NiBSi9C9 (P3m1) by DFT (PBE) → total magnetic moment per atom 0.0 μB/atom
double perovskite LiLa2RuO6, -2.25% biaxial (010) strain at constant perpendicular cell length by HSE06@PBE → calculated energy band gap 2.1 eV
ZnSnO3 (R32) by DFT (PBEsol) → elastic modulus C13 111.1 GPa, elastic modulus C33 246.6 GPa, elastic modulus C44 52.93 GPa, VRH Poisson's ratio 0.351, aggregate compressional wave velocity V_P 6.040 km s⁻¹, transverse sound velocity v_t of the polycrystalline aggregate 2.894 km s⁻¹
YCI, sheet, +2.4% biaxial strain in its plane by DFT (LDA) → electronic density of states near the Fermi level (within about 0.2 eV) 0.290 states/eV per atom, strain energy E_s 6.683 meV/atom, mean in-plane 2D stress (positive = tensile) 2.325 N/m
LiPt2Sn (P63/mmc), ε_biax = +1.5% in the (0001) plane by DFT (r2SCAN) → lattice constant a 4.533 angstrom, length of lattice vector c 8.036 angstrom, density 11.98 g/cm³, average nearest-neighbour interatomic distance 2.660 angstrom, smallest first-neighbour distance of lithium 2.648 angstrom, distance from lithium to the furthest atom in its first coordination sphere 3.299 angstrom
In2GaAl3P6 (P-4m2) by HSE06@PBE → calculated direct band gap 2.338 eV
C (Fd-3m), ε_biax = +0.75% in the (111) plane by non-SCC DFTB (tight binding) → cell volume per atom 6 Å3/atom; vs experimental value: unstrained C (Fd-3m): volume = 5.67 Å³/atom (323 K, diffraction)
In6AlP5As2 (R3m), +3% biaxial (0001) strain at constant perpendicular cell length by PET-OMat-S (machine-learned potential) → strain energy E_s 19.25 meV/atom, mean in-plane stress σ_∥ (positive = tensile) 3.640 GPa
AgCu2Al6 (P2/m) by DFT (r2SCAN) → electronic density of states near the Fermi level (within about 0.2 eV) 0.243 states/eV per atom
SiGe (P-6m2) by GW (G0W0@PBE) → calculated energy band gap 0.9 eV; vs experimental value: Si0.5Ge0.5 (alloy, amorphous): optical gap = 1.45 eV (film, hydrogenated a-Si,Ge:H, about 50 at.% Ge, glow discharge, Tauc plot)
BaMgBiCl (P4/nmm) by MACE-MPA-0 (machine-learned potential) → formation energy per atom -1.2 eV/atom
NaGaSeTe, 2D sheet, lattice fixed to that of InGaSeTe by DFT (PBEsol) (remark: doubtful) → work function Φ 4.7 eV
BiTaSe4 (P2/m) by DFT (LDA) → formation energy per atom -0.5 eV/atom
AgLiClBr (P3m1), +3% biaxial (10-10) strain at constant perpendicular cell length by DFT (PBE) (remark: doubtful; without LO-TO splitting) → highest phonon wavenumber at q = 0 (without LO–TO splitting) 240 cm-1
GaAl2PAs2 (Cm), ε_biax = -0.75% in the (001) plane by AM05 → reciprocal of the direction-averaged inverse hole effective mass 0.232 mₑ
CoNiSi4 (C2/m), -1.6% biaxial strain in the (001) plane by DFT (PBEsol) → calculated energy band gap 0.0 eV